1. hcp Mg (P63/mmc), at 1 GPa: PBE volume 22.3 Å^3/atom; vs lab value: Mg (P63/mmc) at ambient pressure: volume = 23.79 Å³/atom (diffraction)
2. Ba2CdSnH8 (P4mm, tetragonal), (001) plane strained biaxially by -2%: PBE+D3(BJ) a-axis length 4.060 Å, c-axis lattice parameter 10.38 Å, crystal density 4.990 g/cc, average distance from each atom to its closest neighbor 2.190 Å, shortest Ba–neighbor distance in the first coordination shell 2.544 Å, maximum first-shell Ba–neighbour separation r_max 2.997 Å
3. PbZrO2Se (P4/mmm, tetragonal), at 20 gigapascals: LDA effective mass of electrons 0.15 mₑ
4. LaRhGe3 (I4mm): r2SCAN near-Fermi-level density of states (DOS, window half-width ≈ 0.2 eV) 0.313 states/eV per atom
5. HfTi2 (C2/m, monoclinic): PBE near-Fermi-level density of states (DOS, window half-width ≈ 0.2 eV) 1.101 states/eV per atom
6. ordered Hf0.2Ti0.8Se2 (P-3m1, trigonal): LDA (remark: doubtful: the average over energy may be far from the value at the Fermi level itself, and can even change the other way) near-Fermi-level density of states (DOS, window half-width ≈ 0.4 eV) 0.320 states/eV per atom
7. Sn2GeC (P3m1, trigonal): PET-MAD-S 1.6 (machine-learned potential) elastic modulus C44 33.40 GPa
8. Cu2GePAs (P4mm, tetragonal): PBE near-Fermi-level density of states (DOS, window half-width ≈ 0.2 eV) 0.354 states/eV per atom
9. VWN2 (P-3m1, trigonal): PBEsol volume 9.2 Å^3/atom
10. PdAu (R-3m), -1.2% uniaxial strain along [1-100]: PET-OMAD-S (machine-learned potential) volume 15.7 Å^3/atom
11. HfNbO4 (P-4m2, tetragonal), cell parameters taken from HfTiO4: MS2 near-Fermi-level density of states (DOS, window half-width ≈ 0.2 eV) 0.694 states/eV per atom
12. Li2TaNbO6 (P4mm): PBE enthalpy of formation -2.61 eV atom⁻¹